Computed values

| Formula | Space group | Case | lab value | Method | Remark | Result |
|---|---|---|---|---|---|---|
| MgSn2GeO4 | Pm | sheet, 1 layer | - | rVV10 | - | cleavage energy 0.44 J/m^2 |
| tetragonal BiOBr | P4/nmm | neutral Br vacancy, 24-atom cell | - | rVV10 | - | average outward displacement of the defect's nearest neighbors -0.009 angstrom; maximum host-atom displacement 0.051 angstrom |
| NaTl-type LiAl | - | - | - | DFT-PBEsol | - | V/N 15.9 A^3/atom |
| InS | P63/mmc | two-dimensional crystal, thickness of 2 layers | - | rev-vdW-DF2 | - | VBM depth below vacuum 6.30 eV |
| Na2Au2PbGe | Cm | - | - | PET-OMat-S (machine-learned potential) | without LO-TO splitting | highest-frequency Γ mode without LO–TO splitting 180 cm-1 |
| MgZnTe2 | R3m | (11-20) facet, t_film = 8.8 Å | - | DFT-PBEsol | - | CBM depth below vacuum 3.44 eV |
| NaNO2 | Imm2 | - | optical gap 3.22 eV (77 K, optical absorption onset) | HSE06@PBE | - | calculated minimum vertical band gap 4.534 eV |
| B27 TiSi | - | Ta_Ti, dopant: Ta, 12.5% | - | r2SCAN+SOC | doubtful: the average over energy may be far from the value at the Fermi level itself, and can even change the other way | density of electronic states g(E) within roughly 0.4 eV on either side of the Fermi level 0.384 states/eV per atom |